Simulation summary

crystal  symmetry  case  method  remark  result  measured
C15 ScAl2  -  -  revPBE  -  energy of formation -0.5 eV/atom  formation enthalpy = -141.6 kJ/mol (reaction calorimetry)
rutile MgF2  -  -  BLYP  -  energy of formation -3.7 eV/atom  formation enthalpy = -1102 kJ/mol, or -3.807 eV/atom (sellaite, 298 K)
inverse spinel CoGa2O4  Imma  -  BEEF-vdW  -  lattice constant a 5.848 Å; lattice constant b 6.039 Å; lattice constant c 8.522 Å  -
α-Fe2O3  R-3c  -  PBE0  -  bulk modulus 221 GPa  bulk modulus = 231 GPa (powder, X-ray diffraction under hydrostatic compression below 30 kbar)
scheelite-type HfGeO4  -  -  PBE  -  elastic constant C33 295 GPa; elastic constant C44 69.3 GPa; elastic constant C66 98.1 GPa  -
zircon-type ScPO4  I4_1/amd  -  PET-OMat, harmonic, on a structure that the potential relaxed and DFT didn't  without LO-TO splitting  top optical phonon 1030 cm-1  -
monoclinic ZnAs2  -  -  PBEsol  -  volume 23 Å³/atom  volume = 23.29 Å³/atom (diffraction)
Tl2Hg3Se4  C2/c  on the r2SCAN+rVV10 structure  B3LYP  it relaxed far from the starting structure  calculated band gap 2.1 eV  optical gap = 1.57 eV (at an unstated temperature)
Co2MnGe  Fm-3m  -  PBEsol  -  net moment 1.2 μB/atom  saturation moment per atom = 1.232 μB
tetragonal CeC2  -  -  HSE06+D3  -  lattice constant a 3.820 Å; lattice constant c 6.417 Å  a = 3.877, c = 6.485 Å (α, tetragonal CaC2 type)
nine-layer rhombohedral BaRuO3  -  -  SCAN  -  net moment 0.1 μB/atom  BaRuO3 (3C cubic perovskite, Pm-3m): saturation moment per atom = 0.16 μB
NaCl-type SrSe  -  -  RPBE  -  calculated band gap 2.5 eV  band gap = 3.81 eV (NaCl type, single crystal, 2 K, indirect, X conduction band to Γ valence band)
Fe2P-type Pt2Ge  P-62m  -  MACE-MPA-0 (a learned potential that was trained on PBE), at its own relaxed structure and not DFT's  -  energy of formation -0.3 eV/atom  -
rock-salt LiCl  -  -  r2SCAN  -  TO phonon at Γ 192 cm⁻¹  zone-centre TO phonon = 191.1 cm⁻¹
Pd3Pb  Pm-3m  -  revTPSS  -  volume 16 Å³/atom  volume = 16.16 Å³/atom (diffraction)
rhombohedral Sb2Te3  -  -  r2SCAN+D3  -  highest phonon at Γ with LO-TO splitting 174 cm⁻¹  -
B4C  Cm  -  r2SCAN+D3  -  electronic permittivity 6.77  -
CsSbS2  P2_1/c  -  r2SCAN0  -  calculated band gap 3.5 eV  -
MgAgAs-type HfNiSn  -  -  PBE  -  lattice constant a 6.123 Å  a = 6.091 Å (powder XRD)
monoclinic GaTe  C2/m  -  r2SCANh  the highest polar mode's  TO phonon at Γ 278 cm⁻¹  -
NaSb  P21/c  on the r2SCAN+rVV10 structure  CAM-B3LYP  -  calculated band gap 3.3 eV  band gap = 0.82 eV
Ni3Si  Pm-3m  -  PBE+D3  -  isotropic shear modulus 117 GPa; isotropic Young's modulus 301 GPa; isotropic Poisson's ratio 0.287; elastic constant C11 343 GPa; elastic constant C12 182 GPa; elastic constant C13 182 GPa  Young's modulus = 139.3 GPa
Ba3P3O10Cl  Pca2_1  -  HSE06  -  volume 17 Å³/atom  volume = 16.64 Å³/atom (293 K, diffraction)
FePS3  C2/m  -  PBE  -  highest phonon at Γ with LO-TO splitting 563 cm⁻¹  -
orthorhombic TbMnO3  -  -  revPBE  -  electronic permittivity 7.25  electronic permittivity = 5.4 (orthorhombic perovskite, single crystal, along c, fit to infrared reflectivity)
O'3-NaNiO2  -  -  HSE06+D3  -  energy of formation -1.4 eV/atom  -
fluorite-type SrCl2  Fm-3m  -  r2SCAN0  -  calculated least direct gap 7.83 eV  band gap = 7.5 eV (Cl K and L2)
spinel NiCr2O4  Fd-3m  -  r2SCAN  -  volume 10 Å³/atom  volume = 10.24 Å³/atom (302 K, diffraction)
tetragonal AgGaS2  -  on the r2SCAN structure  PBEsol  on the structure from r²SCAN  electronic permittivity 7.34  electronic permittivity = 5.7 (chalcopyrite)
Li2ZrF6  P-31m  -  r2SCAN  the highest of several in any direction  LO phonon at Γ 634 cm⁻¹  -
Ni4B3  Pnma  -  AM05  -  lattice constant a 11.795 Å; lattice constant b 2.978 Å; lattice constant c 6.482 Å  a = 11.954, b = 2.982, c = 6.568 Å (diffraction, on the paper's own axes)
tellurobismuthite (Bi2Te3)  -  -  r2SCAN  of the electrons alone, at long wavelengths  refractive index 4.52; birefringence 1.30  refractive index = 9.2